{"formula": "Hg₂GeTe₄", "sg": "I-42m", "experiment": "Hg2GeTe4 (I-4): band gap = 0.4 eV (polycrystal, Goldsmid-Sharp estimate from the measured Seebeck maximum)", "xc": "G0W0 with spin-orbit coupling", "calculated E_g [eV]": 0.97}
{"formula": "Er2HfS5", "sg": "C2/m", "xc": "r2SCAN", "remark": "4f levels left out", "calculated E_g [eV]": 1.82}
{"formula": "germanium ditelluride (GeTe₂)", "sg": "P2₁/c", "experiment": "GeTe2 (amorphous): optical gap = 0.85 eV (film, as-deposited by vacuum evaporation, Tauc plot)", "xc": "HSE06", "calculated E_g [eV]": 1.33}
{"formula": "HgAlSbTe", "sg": "Pmm2", "xc": "r2SCANh", "calculated E_g [eV]": 0.49}
{"formula": "lanthanum oxytelluride (La₂O₂Te)", "sg": "P-3m1", "xc": "HSE06", "calculated E_g [eV]": 2.02}
{"formula": "SrAl₂C₂", "sg": "P-3m1", "xc": "HSE06", "calculated E_g [eV]": 1.12}
{"formula": "wayneburnhamite (Ca₂Pb₃Si₃O₁₁)", "xc": "HSE06", "calculated E_g [eV]": 4.18}
{"formula": "ZnTiMoO₆", "sg": "P2₁2₁2", "xc": "r2SCANh", "calculated E_g [eV]": 3.49}
{"formula": "boron nitride (BN)", "sg": "Amm2", "experiment": "BN (adamantine): band gap = 6.5 eV (300 K)", "xc": "HSE06", "calculated E_g [eV]": 1.91}
{"formula": "Ce₂Ta₃V₃S₁₂", "sg": "P-62m", "xc": "HSE06", "calculated E_g [eV]": 0.00}
{"formula": "NaLiTe", "sg": "Pnma", "xc": "HSE06", "calculated E_g [eV]": 3.23}
{"formula": "MgZrTe2IBr", "sg": "P3m1", "xc": "r2SCAN+rVV10", "calculated E_g [eV]": 0.00}